DFT results

With PET-OMAD-S+D3(BJ) (machine-learned potential), we obtain for Sn3S2Se4 (space group C2/m) a cell volume per atom of 22.7 Å3/atom.
Calculations on β-GaSe (space group P63/mmc) with GW (G0W0@PBE) yield a calculated min. direct gap of 1.788 eV. In experiments on it, the smallest direct gap is 1.97 eV (powder, diffuse reflectance).
Calculations on Sr2MnFeO6 (space group P4/mmm) (biaxially strained by +1.5% in the (001) plane) with GGA-PBEsol yield a cell volume per atom of 11.1 Å3/atom.
Calculations on WReS2Se2 (space group P-6m2) with rev-vdW-DF2 yield an E_f of -0.46 eV per atom.
Calculations on Ge2STe (space group Pm) (-0.8% biaxial strain in the (001) plane) with GGA-PBEsol (remark: doubtful: the gap is so narrow that the bands may be crossed or inverted) yield a calculated electronic band gap of 0.08 eV.
With WC, we obtain for MgNi2Ga (space group Fm-3m) a cell volume per atom of 12.6 Å3/atom.
Calculations on ZnCdC2O6 (space group R-3) with GGA-PBEsol yield a me* of 0.71 mₑ.
Calculations on HfMoN2 (space group P-3m1) with revTPSS yield a density of states within about 0.2 eV of the Fermi energy of 0.274 states/eV per atom.
With GGA-PBEsol, we obtain for SnSi4C5 (space group R3m) a calculated min. direct gap of 2.415 eV.
With MACE-MPA-0 (machine-learned potential), we obtain for TaIrAl2 (space group I-4m2) an E_f of -0.45 eV per atom.
With GFN1-xTB (tight binding), we obtain for ordered Sn0.0625Ge0.0625Si0.875 (space group P-42m) (uniaxially strained by -4.5% along [100]) a total energy per atom referenced to zero strain of 11.45 meV atom⁻¹ and a σ (uniaxial, tension positive) of -3.439 GPa.
With GGA-PBEsol, we obtain for AgInCuSn (space group Pm) (biaxially strained by +1.2% in the (001) plane) (remark: doubtful) an average in-plane stress (tensile positive) of 1.011 GPa.
Calculations on Li2MnCl4 (space group Fmmm) (biaxially strained by +3% in the (001) plane) with GGA-PBE (remark: doubtful) yield a directional harmonic mean hole mass ⟨1/mh*⟩⁻¹ of 2.443 mₑ.
Calculations on ScPb2SbO6 (space group Fm-3m) with GGA-PBE yield a lowest Γ-point phonon frequency excluding acoustic modes (imaginary reported as negative) of -136.1 1/cm.
With SevenNet-l3i5 (machine-learned potential), we obtain for Nb3S4 (space group P6_3/m) a cell volume per atom of 19.8 Å3/atom.
Calculations on zinc-blende indium(III) nitride (uniaxially strained by -1% along [111]) with GGA-PBE yield a calculated electronic band gap of 0.00 eV. When unstrained InN (zincblende, F-43m) is measured, the band gap is 0.61 eV (direct).